DFT results

Crystal & Symmetry & System & Method & Remark & Result & measured \\
\hline
Ga$_3$N$_2$As & P3m1 & - & DFT (r2SCAN) & - & density of states within about 0.2 eV of the Fermi level 0.109 states/eV per atom & - \\
MnRhCd$_2$ & Fm$\bar{3}$m & - & DFT (PBE) & - & volume 17 Å³ per atom & - \\
cubic InN & - & - & optB86b-vdW & doubtful: it includes the strain energy of another functional's geometry & energy relative to the wurtzite structure 8.73 meV/atom & - \\
Pb$_2$GeSi$_5$ & Cmm2 & +1.6% uniaxial strain along [001] & DFT (PBE) & - & volume 26 Å³ per atom & - \\
In4TeSeS2 & P3m1 & +3% biaxial strain in the (0001) plane, other dimensions held & PBE+D3(BJ) & doubtful: the gap is so narrow that the bands may be inverted & hole mass (harmonic mean over directions) 0.213 m_e & - \\
K2CuV2O7 & P-421m & - & DFT (r2SCAN) & - & net moment 0.1 μB per atom & - \\
famatinite Cu3SbS4 & I-42m & -1.5% biaxial strain in the (100) plane & DFT (LDA) & - & volume 18 Å³ per atom & unstrained Cu3SbS4 (I-42m): volume = 19.55 Å³/atom (diffraction) \\
GeSi$_5$C$_6$ & P3m1 & on the lattice of SnSi5C6 & DFT (PBE) & - & theoretical band gap 1.7 eV & - \\